Simulation summary

Li2ZnBr2I2 (P1), uniaxially strained by +1% along [010] by SG4 → orientationally averaged effective hole mass (harmonic average) 1.081 m_e, elastic strain energy 0.075 meV per atom, uniaxial stress σ (positive in tension) 0.092 GPa
Cs4CrGeBr12 (R-3m), uniaxially strained by +1.5% along [0001] by PBEsol+DMFT → calculated electronic band gap 0.0 eV
Mg2Al2FeS6 (C2/m) by DFT (PBEsol) → average volume per atom 17 A^3/atom
LuBiC3N6 (R3), (0001) plane strained biaxially by +2% by DFT (PBEsol) → average volume per atom 17 A^3/atom
rock-salt InN (Fm-3m), at 1 GPa by vdW-DF3-opt2 → Poisson's ratio (Voigt–Reuss–Hill average) 0.251, longitudinal acoustic velocity (polycrystalline average) 6.028 km/s, S-wave velocity of the polycrystalline material 3.477 km/s, elastic Debye temperature θ_D 491.5 K [experimental value: InN (P63mc) at ambient pressure: Debye temperature 660 K (298 K)]
Cu4Ge2TeSSe4 (Cm), (010) plane strained biaxially by -2% by hybrid DFT (HSE06) → average volume per atom 22 A^3/atom
Hf4CN (I-4m2) by MACE-MPA-0 (machine-learned potential) → G_H 90.71 GPa, VRH Young's modulus 231.1 GPa, elastic tensor component C11 321.9 GPa, elastic tensor component C12 117.0 GPa, elastic tensor component C13 114.5 GPa, elastic tensor component C33 221.5 GPa
TiIr2 (Cmmm) by DFT (PBEsol) → DOS near E_F (about ±0.2 eV) 0.592 states/eV per atom, G_H 147.9 GPa, VRH Young's modulus 379.8 GPa, Poisson's ratio (Voigt–Reuss–Hill average) 0.284, longitudinal acoustic velocity (polycrystalline average) 5.413 km/s, S-wave velocity of the polycrystalline material 2.973 km/s
Ga4SiC4 (P63mc) by GLLB-SC → orientationally averaged effective hole mass (harmonic average) 0.515 m_e
CoAuInSb (Pmn21) by DFT (PBEsol) → DOS near E_F (about ±0.4 eV) 0.598 states/eV per atom
Cu2HgSiS3Se (Cm) by DFT (r2SCAN) (remark: without LO-TO splitting) → ω_max(Γ) 493 cm^-1
C20H20AsF6O4S12 (P-1), at 4 GPa by rVV10 → average volume per atom 10 A^3/atom [experimental value: C20H20AsF6O4S12 (P-1) at ambient pressure: volume 12.47 Å³/atom (293 K, diffraction)]
Hg3ZnSe4 (Amm2), +1.5% biaxial strain in the (100) plane, other dimensions held by SOGGA → elastic strain energy 4.408 meV per atom, average in-plane normal stress (+ tensile, − compressive) 1.769 GPa
Li2CaGe (Fm-3m) by OFR2 → heat of formation -0.4 eV atom⁻¹
Ba4SiGe3N8 (P-4) by PET-OMAD-S (machine-learned potential) → average volume per atom 15 A^3/atom
Zr6WPd (I4/mmm) by DFT (r2SCAN) → elastic tensor component C33 140.6 GPa, elastic tensor component C44 44.26 GPa, Poisson's ratio (Voigt–Reuss–Hill average) 0.336, longitudinal acoustic velocity (polycrystalline average) 4.499 km/s, S-wave velocity of the polycrystalline material 2.234 km/s, elastic Debye temperature θ_D 271.2 K
Ba2Ag3Se2S2 (I4/mmm) by PET-MAD-S 1.6 (machine-learned potential) → heat of formation -1.1 eV atom⁻¹
Pb3ZrTiRuO9 (Amm2) by DFT (r2SCAN) → lattice parameter a 4.024 Å, b 5.687 Å, lattice constant c 17.27 Å, mass density 8.454 g/cm3, average nearest-neighbor distance 2.056 Å, shortest Zr nearest-neighbour distance 2.025 Å
Mg3ZnGe8O20 (Pm) by rigid-ion Morse (force field) → softest optical mode frequency at q = 0 (negative if unstable) -53.37 cm^-1
Ti2FePd9 (P4/mmm) by hybrid DFT (HSE06) → heat of formation -0.7 eV atom⁻¹
HfMo3V2N6 (P3m1) by DFT (r2SCAN) → mass density 9.177 g/cm3, average nearest-neighbor distance 2.128 Å, lattice parameter a 2.857 Å, lattice constant c 16.70 Å, mean V-site bond distance (CN = 6) 2.076 Å
WPd8 (I4/mmm) by hybrid DFT (HSE06) → average volume per atom 15 A^3/atom
AuIn2 (Pnma) by PBEsol+D3(BJ) → calculated electronic band gap 0.0 eV [experimental value: AuIn2 (Fm-3m): band gap 0 eV (a metal, no gap)]
CrGaAl2 (I4/mmm) by DFT (PBEsol) → lattice parameter a 3.732 Å, lattice constant c 8.038 Å, mass density 5.212 g/cm3, average nearest-neighbor distance 2.639 Å
MnCu3 (Pm-3m) by revTPSS (remark: not the ground state) → net spin moment 1.0 μB/atom
Sr2WO4 (I4/mmm), (100) plane strained biaxially by +1% by MACE-MPA-0 (machine-learned potential) → elastic strain energy 1.683 meV per atom, average in-plane normal stress (+ tensile, − compressive) 1.723 GPa
Ga2SSe2 (C2/m) by AM05 (remark: doubtful: the gap is so narrow that the bands may be inverted) → orientationally averaged effective hole mass (harmonic average) 0.525 m_e
MgMnRu2 (R-3m) by PBEsol+DMFT → max. long-lived d moment (PM state) 2.693 Bohr magnetons, max. instantaneous d moment 3.086 Bohr magnetons
PdSn3 (Pmmn) by OFR2 (remark: doubtful: the k-mesh, or the interpolation on it, may be too coarse) → DOS near E_F (about ±0.2 eV) 0.472 states/eV per atom
Ta5VRhNi (P1), P1-ordered, unlike-pair fraction 50% by DFT (PBEsol) → heat of formation -0.2 eV atom⁻¹
MgAl2Se2Te2 (C2) by DFT (r2SCAN) (remark: doubtful) → orientationally averaged effective hole mass (harmonic average) 0.891 m_e
CoAu2AgIn2 (R3m) by PET-OMat-S (machine-learned potential) → softest optical mode frequency at q = 0 (negative if unstable) 28.30 cm^-1